{"formula": "Ge₅Si₇", "sg": "P3m1, #156", "case": "+1% uniaxial strain along [1-100]", "xc": "HSE06", "calculated energy gap [eV]": 0.71}
{"formula": "lithium nitride hydride", "sg": "I4₁/a, #88", "case": "+2% biaxial strain in the (100) plane, other dimensions held", "xc": "MACE-MPA-0 (machine-learned potential)", "strain energy Es [meV atom⁻¹]": 2.690, "average in-plane stress (tensile positive) [GPa]": 2.152}
{"formula": "ordered In₀.₅Ga₀.₅S", "sg": "P6₃mc, #186", "xc": "PET-OMAD-S+D3(BJ) (machine-learned potential)", "remark": "without LO-TO splitting", "highest-frequency Γ mode without LO–TO splitting [cm^-1]": 335}
{"formula": "GeSnI4", "case": "sheet, +0.75% biaxial strain in its plane", "xc": "PBE", "average electron effective mass [m_0]": 0.26}
{"formula": "AgAsZn", "sg": "F4̄3m, #216", "xc": "SevenNet-l3i5 (machine-learned potential)", "polycrystalline longitudinal sound velocity [km s⁻¹]": 3.331, "vt (polycrystal) [km s⁻¹]": 0.941, "Debye temperature from elastic constants [K]": 117.1}
{"formula": "Ta3W2C5", "sg": "I4/mmm", "case": "-1.6% biaxial strain in the (001) plane", "xc": "PBE", "lattice strain perpendicular to the (001) planes [%]": 0.634}
{"formula": "Mo2Se3Te", "sg": "P3m1", "case": "-0.75% uniaxial strain along [0001]", "xc": "PBE+D3(BJ)", "remark": "doubtful", "total (electronic + ionic) dielectric constant": 16.6}
{"formula": "AlInPSb", "sg": "Pmm2, #25", "case": "-3% uniaxial strain along [001]", "xc": "LDA", "remark": "without LO-TO splitting", "highest-frequency Γ mode without LO–TO splitting [cm^-1]": 376}
{"formula": "CoO₄Te", "sg": "P2₁/c, #14", "xc": "PBE+U", "net spin moment [Bohr magnetons per atom]": 0.00}
{"formula": "Ag₂AuSn", "sg": "Pm, #6", "xc": "MACE-MPA-0 (machine-learned potential)", "bulk modulus B [GPa]": 72}
{"formula": "AsCd₂I", "sg": "R3̄m, #166", "xc": "LDA", "cell volume per atom [A^3/atom]": 25.4}
{"formula": "Cd₅HgS₃Se₃", "sg": "Cm, #8", "case": "+3% biaxial strain in the (001) plane, other dimensions held", "xc": "HSE06@PBE", "calculated min. direct gap [eV]": 1.231}
{"formula": "Fe₄Ni₃", "sg": "Immm, #71", "case": "-3.6% biaxial strain in the (001) plane, other dimensions held", "xc": "PBEsol", "net spin moment [Bohr magnetons per atom]": 1.61}
{"formula": "Au₂Ge₂Te₅", "sg": "P3̄m1, #164", "case": "P-3m1 order with 0% unlike pairs", "xc": "vdW-DF2", "remark": "doubtful: it includes the strain energy of another functional's geometry", "energy relative to the P3̄m1 ordering with 29% unlike pairs [meV atom⁻¹]": -3.186}
{"formula": "MoS₄Sn", "sg": "P6̄m2, #187", "xc": "PBE+D3(BJ)", "cell volume per atom [A^3/atom]": 19.4}
{"formula": "CoNi₃", "sg": "R3̄m, #166", "xc": "PET-OMat-S (machine-learned potential)", "bulk modulus B [GPa]": 197}
{"formula": "AsBaLi", "sg": "P6̄m2, #187", "case": "-1.2% biaxial strain in the (0001) plane", "xc": "PBE", "strain energy Es [meV atom⁻¹]": 2.377, "average in-plane stress (tensile positive) [GPa]": -1.117}
{"formula": "HfO₆Sr₂Ti", "sg": "I4/m, #87", "xc": "PBEsol", "enthalpy of formation [eV per atom]": -3.31}
{"formula": "SnSiGe2", "sg": "Pm", "case": "-0.75% biaxial strain in the (100) plane", "xc": "PBE", "cell volume per atom [A^3/atom]": 25.5}
{"formula": "S₅TaV", "sg": "I4mm, #107", "case": "at 1 GPa", "xc": "LDA", "cell volume per atom [A^3/atom]": 29.5}
{"formula": "rhombohedral nickel monoselenide", "xc": "LDA", "mean density of states in a window of roughly ±0.2 eV centred on EF [states/eV per atom]": 0.553}
{"formula": "LiS₂Sc", "sg": "R3m, #160", "xc": "optB88-vdW", "average electron effective mass [m_0]": 1.82}
{"formula": "GeO₆SrTi₂", "sg": "P4/mmm, #123", "case": "at 6 GPa", "xc": "B3LYP", "calculated min. direct gap [eV]": 3.974}
{"formula": "Ga₂MnO₆Si", "sg": "P6̄m2, #187", "xc": "SevenNet-0 (machine-learned potential)", "cell volume per atom [A^3/atom]": 11.3}
{"formula": "As₂Ga₃In₂P₃", "sg": "Cm, #8", "xc": "LDA", "remark": "doubtful: the gap is so narrow that the bands may be inverted", "average electron effective mass [m_0]": 0.02}
{"formula": "ordered GaSe₀.₅S₀.₅", "sg": "P6̄m2, #187", "case": "-2.4% uniaxial strain along [11-20]", "xc": "optB88-vdW", "calculated energy gap [eV]": 1.05}
{"formula": "lanthanum orthoniobate", "sg": "P4̄m2, #115", "xc": "PBE", "calculated energy gap [eV]": 1.38, "experiment": "LaNbO4 (monoclinic fergusonite, C2/c): band gap = 4.35 eV (powder, UV-vis diffuse reflectance)"}
{"formula": "aurous iodide", "sg": "P4₂/ncm, #138", "case": "+1.5% biaxial strain in the (001) plane", "xc": "PBE+D3(BJ)", "strain energy Es [meV atom⁻¹]": 0.914, "average in-plane stress (tensile positive) [GPa]": 0.302}
{"formula": "GeMo₂PbTe₆", "sg": "R3, #146", "case": "+1% biaxial strain in the (0001) plane", "xc": "rev-vdW-DF2", "cell volume per atom [A^3/atom]": 30.0}
{"formula": "ordered Cd₀.₅Hg₀.₅Se", "sg": "P4/mmm, #123", "case": "started as P4/mmm", "xc": "r²SCAN", "enthalpy of formation [eV per atom]": -0.37}
{"formula": "AlAs₂Ga₅P₄", "sg": "P3m1, #156", "case": "+0.8% uniaxial strain along [11-20]", "xc": "WC", "remark": "doubtful: the result may have an error that comes from the set-up or the analysis", "average electron effective mass [m_0]": 0.22}
{"formula": "MgZnO2", "sg": "P3m1", "case": "P3m1 order with 17% unlike pairs", "xc": "MACE-MPA-0 (machine-learned potential)", "energy relative to the P3m1 ordering with 33% unlike pairs [meV atom⁻¹]": 2.031}